DFT results

* InGaN2 (P-4m2), +0.5% biaxial strain in the (001) plane: PBEsol computed bandgap 0.3 eV; vs experiment: In0.5Ga0.5N (alloy, wurtzite, P63mc): band gap 1.75 eV (film, 295 K, optical absorption)
* LiNbO2 (P63/mmc), +1% biaxial strain in the (0001) plane, other dimensions held: PBE computed bandgap 1.6 eV
* ordered PbTe0.5S0.5 (R-3m): GW (G0W0 from LDA) computed bandgap 0.7 eV
* cuprite Cu2O, [001] axis strained uniaxially by -1.5%: HSEsol computed bandgap 1.9 eV; vs experiment: unstrained Cu2O (cubic, Pn-3m): band gap 2.17 eV (298 K)
* Sr2CaMoO6 (Fm-3m): HSE06 computed bandgap 3.4 eV; vs experiment: Sr2CaMoO6 (P21/c): band gap 2.7 eV (powder, diffuse reflectance)
* SnHfO3 (R-3), -3% (0001) biaxial strain: r2SCAN+rVV10 computed bandgap 2.1 eV
* In2BSb3 (Imm2), -1.2% uniaxial strain along [001]: PBE computed bandgap 0.0 eV
* Pb4S2SeTe (P2/m): HSE06 computed bandgap 0.6 eV
* ordered Sn1.5Ge1.5N4 (R-3m), +1.5% (0001) biaxial strain: PBE+D3(BJ) computed bandgap 0.9 eV
* ZrMoRu2N2 (P4mm), at p = 8 GPa: LDA computed bandgap 0.0 eV
* GeBi4Te7 (P-3m1): r2SCAN computed bandgap 0.6 eV; vs experiment: band gap 0.21 eV (powder, temperature dependence of resistivity in the intrinsic region)
* La2TiBiO6 (P4/mmm): LDA computed bandgap 0.0 eV